1. HfGeSi4N8 [Pm]: GGA-PBE (remark: doubtful: it includes the strain energy of another functional's geometry) energy of mixing from GeSi2N4 and HfSi2N4 in the P21/m structure 30.69 meV/atom
2. CsNbWO6 [Imma], neutral tungsten vacancy, 36-atom cell: GGA-PBE net spin moment of the cell 6.002 μB, largest spin moment on one atom 0.606 μB
3. LaSbTe [P4/nmm], (100) surface, 4.4 Å film: GGA-PBEsol ionization potential 4.92 eV
4. GeSiN2O [P1], Sb substituting for Ge, 1 in 7: HSE06@PBE calculated gap between filled and empty levels 1.481 eV, net spin moment of the cell 1 μB, largest spin moment on one atom 0.182 μB
5. t-zirconium dioxide, niobium dopant on a zirconium site, 1 in 8: LDA net spin moment of the cell 0.985 μB
6. epsilon-indium monoselenide [P-6m2], two-dimensional (2D) nanosheet, 1 layer: PBE+D3(BJ) calculated band gap 1.63 eV [measured: InSe (P-6m2): optical gap = 1.9 eV (film, 2 layers, 300 K, photoluminescence)]
7. Cd3ZnSe2Te2 [Cm]: GGA-PBE lattice constant a 14.74 Å, lattice constant b 4.442 Å, lattice constant c 7.730 Å, density 5.439 g/cm³, mean distance to the nearest neighbour 2.645 Å, β of the conventional cell 100.2 °
8. InGaSb2 [Pmn21]: GGA-PBE (remark: doubtful) shear modulus (Hill average) 21.28 GPa, Young's modulus (Hill average) 54.27 GPa, Poisson's ratio (Hill average) 0.275, Vickers hardness (empirical estimate) 3.213 GPa, longitudinal speed of sound in a polycrystal 3.578 km/s, transverse speed of sound in a polycrystal 1.993 km/s
9. Pd2SiGe [Pmc21], (010) surface, 12.3 Å film: BLYP calculated band gap 0.00 eV
10. Co3Au [Pm-3m]: SevenNet-0 (machine-learned potential) bulk modulus 206 GPa
11. ReMoO6 [P4mm]: GGA-PBE density of states within about 0.4 eV of the Fermi level 0.175 states/eV per atom
12. rock-salt scandium mononitride(001) surface, 13.6 Å film: SevenNet-l3i5 (machine-learned potential) surface energy 1.12 J/m²
13. GeSiO4(001) surface [P21], 7.1 Å film: PBE+D3 calculated band gap 2.84 eV
14. Rh (rhodium metal), (311)-oriented film, about 11 Å thick, with Pt for the outermost Rh: RPBE calculated band gap 0.00 eV
15. In2SeS [R3m], two-dimensional (2D) nanosheet, 1 layer: r²SCAN+D3(BJ) hole mass (harmonic mean over directions) 3.903 m_e
16. NdLaTe6 [Amm2], two-dimensional (2D) nanosheet, 1 layer: PBE+D3(BJ) energy of formation -0.99 eV per atom
17. MgLu2Ga(110) surface [Fm-3m], 7.5 Å film: SevenNet-0 (machine-learned potential) surface energy 0.69 J/m²
18. Ga2NP [P3m1], carbon dopant on a nitrogen site, 25% C: PW91 density of states within about 0.4 eV of the Fermi level 0.112 states/eV per atom
19. K5AuAsP [P63mc]: revPBE energy of mixing from K5AuAs2 and K5AuP2 in the P63/mmc structure -0.631 meV/atom, hole mass (harmonic mean over directions) 2.319 m_e
20. Mg2GeSiN4 [Pc]: rSCAN (remark: doubtful: it includes the strain energy of another functional's geometry) energy of formation -1.09 eV per atom
21. Ag2Au3In5 [Pm]: r²SCAN (remark: doubtful: the cell and its end members may not have kept one structure) energy of mixing from AgIn and AuIn in the Pm structure -29.16 meV/atom
22. alpha-AgF2 [Pbca], sheet, 2 layers: LDA cleavage energy 0.68 J/m²
23. CuBiSCl2 [Cmcm]: PBEsol+D3 (remark: doubtful: it includes the strain energy of another functional's geometry) energy of formation -0.70 eV per atom
24. V3S4 (trivanadium tetrasulfide) [P63/m]: r²SCAN lattice constant a 9.075 Å, lattice constant c 3.244 Å [measured: a = 9.118, c = 3.304 Å (295 K, diffraction)]